CdSn2I6 (No. 12), 2D sheet, 1 layer | HSE06+D3 | VBM depth below vacuum 6.22 eV
Ga4AlAsSb4 (Cm), (010) surface, 8.5 Å film | TM | VBM depth below vacuum 4.73 eV
RbGeF2Cl (P21/m), (010) surface, 15.0 Å film | HSE06 | VBM depth below vacuum 6.57 eV
BaTaRhO6 (No. 149), (11-20) surface, 5.3 Å film | r2SCAN | VBM depth below vacuum 6.09 eV
Rb2P2MnS6 (No. 14), (010) surface, 6.1 Å film | LDA | VBM depth below vacuum 4.07 eV
rutile TiO2 (No. 136), (001) surface, 5.9 Å film | r2SCAN | VBM depth below vacuum 7.11 eV; vs measured: ionisation energy 7.36 eV (single crystal, (001) face, photoelectron spectroscopy)
FrZnBi, (11-20) film, about 9 Å thick, with As for the outermost Bi | HSE06 | VBM depth below vacuum 3.61 eV
InBN2 (No. 122), (110) surface, 6.3 Å film | LDA | VBM depth below vacuum 5.19 eV
Ba2MgAsSb (No. 36), (100) surface, 7.1 Å film | HSE06 | VBM depth below vacuum 3.76 eV
MgCdHgTe3 (No. 8), (010) surface, 6.9 Å film | SCAN+rVV10 | VBM depth below vacuum 5.47 eV
Cd2HgTe3 (No. 31), (100) surface, 6.9 Å film | HSE06 | VBM depth below vacuum 5.59 eV
GeP (R3m), sheet, 4 layers | HSE12 (remark: doubtful) | VBM depth below vacuum 5.26 eV
ordered Ca2NBr0.5I0.5 (No. 166), (11-20) surface, 3.7 Å film | PBEsol | VBM depth below vacuum 3.17 eV
ordered CdSe0.5Te0.5 (No. 129), (100) surface, 4.2 Å film | r2SCAN | VBM depth below vacuum 4.96 eV
W3Mo2S10, neutral S vacancy (site 4 of 5) in a sheet, 30-atom cell | BLYP | VBM depth below vacuum 5.30 eV
Bi4Sb2SeTe8, sheet | LDA | VBM depth below vacuum 5.36 eV